Simulation summary

crystal, symmetry, experiment, method, volume [Å³/atom]
Sr2Lu2O5, P2_1/m, -, r2SCAN meta-GGA, 14.9
YBO3, R-3c, YBO3 (Cmcm): volume 10.89 Å³/atom (diffraction), r2SCAN+rVV10, 11.8
Sc3Ti4N8, I4/mmm, -, r2SCAN meta-GGA, 10.6
Na2HgSn, P4/nmm, -, r2SCAN meta-GGA, 25.0
Sc2Te2Se, C2/c, -, r2SCAN+rVV10, 28.0
La2Cr2B3, C2/m, -, r2SCAN meta-GGA, 17.7
CaNdNi6, P4/mmm, -, r2SCAN meta-GGA, 16.0
K2Te, Fddd, K2Te (Fm-3m): volume 45.15 Å³/atom (diffraction), r2SCAN meta-GGA, 37.7
Ti2SnO6, Pbcn, -, r2SCAN+rVV10, 10.7
Ti3RuGa2Ge3, Pnma, -, r2SCAN meta-GGA, 15.6
Au2TiSi, Pnma, -, r2SCAN meta-GGA, 16.7
LuPd2, P6_422, -, r2SCAN meta-GGA, 17.8
V3BrF7, P4_2/mmc, -, r2SCAN+U, 15.5
La3Hf4N3, P-3, -, r2SCAN meta-GGA, 21.7
RhVS4, P4_1, -, r2SCAN+rVV10, 17.6
Bi2PN, P1, -, r2SCAN+rVV10, 24.9
YSi5, P-3m1, -, r2SCAN meta-GGA, 20.1
MgTa, P4/mmm, -, r2SCAN meta-GGA, 18.8
SnSi3, P-3, -, r2SCAN meta-GGA, 23.5
TiCrMnC, P4/nmm, -, DFT (PBEsol), 10.7
CrNiSi, Pnma, -, DFT (PBEsol), 11.6
NiMn2Sb2O10, P4_2/mnm, -, r2SCAN+U, 10.4
Be4Si2BPN8, P1, -, r2SCAN meta-GGA, 7.8
KMgCoFe3O8, P3, -, HSE06 hybrid DFT, 12.7